First-principles data

We ran r²SCAN+rVV10 on nickel telluride (Ni3Te2) (No. 11) and found that its atomic volume is 17.0 Å³ per atom. In the lab, it shows a volume of 17.41 Å³/atom (diffraction).